Computed values

Task: estimate the PBEsol result for PdMnSbBi (No. 156) (-0.75% biaxial strain in the (0001) plane).
Answer: volume 20.8 Å³/atom

Task: estimate the PBEsol result for Ca3GeS (No. 74).
Answer: volume 27.5 Å³/atom

Q: What does PBE+D4 give for CaF2 (No. 26)?
A: The volume is 14.7 Å³/atom.
Experiment gives CaF2 (Fm-3m) a volume of 13.59 Å³/atom (diffraction).

Q: What does PBE+U give for V2Ru2O7 (No. 227)?
A: The volume is 10.6 Å³/atom.

Task: estimate the PBE result for Ho4MnS7 (Cm).
Answer: volume 21.7 Å³/atom

Q: What does SevenNet-0 (machine-learned potential) give for Y2GeSiO7 (No. 8)?
A: The volume is 14.0 Å³/atom.

Task: estimate the MACE-MPA-0 (machine-learned potential) result for Al3TaO7 (C2221).
Answer: volume 10.4 Å³/atom

Task: estimate the PBEsol result for Sn4C3Ge (P3m1) (+0.75% biaxial strain in the (11-20) plane).
Answer: volume 18.6 Å³/atom

Task: estimate the r²SCAN result for Mg3HgO4 (Cmmm).
Answer: volume 10.7 Å³/atom

Q: What does PBEsol give for FeCo2Sn3 (Cmmm) (-1% uniaxial strain along [100])?
A: The volume is 16.5 Å³/atom.

Task: estimate the SevenNet-0 (machine-learned potential) result for Hf2SnSe6 (No. 71) (remark: doubtful: it relaxed to a cell whose proportions differ from the given one's by over 8%).
Answer: volume 24.3 Å³/atom

Task: estimate the MACE-MPA-0 (machine-learned potential) result for orthorhombic NiGe (No. 62) (-1% biaxial strain in the (001) plane).
Answer: volume 13.6 Å³/atom
As measured, unstrained NiGe (Pnma) has a volume of 13.40 Å³/atom (diffraction).

Task: estimate the SevenNet-0 (machine-learned potential) result for Co5Cu (No. 187) (-3% biaxial strain in the (0001) plane).
Answer: volume 10.6 Å³/atom

Task: estimate the PBEsol result for NaCl-type CdTe.
Answer: volume 26.9 Å³/atom
In experiments on CdTe (F-43m), the volume is 34.01 Å³/atom (diffraction).

Task: estimate the PBEsol result for Ga3AlP4 (Amm2) (at 1.5 GPa).
Answer: volume 19.8 Å³/atom

Task: estimate the WC result for 2H-CuScO2 (P63/mmc).
Answer: volume 12.6 Å³/atom
Experiment gives CuScO2 (P63/mmc) a volume of 12.79 Å³/atom (250 K, diffraction).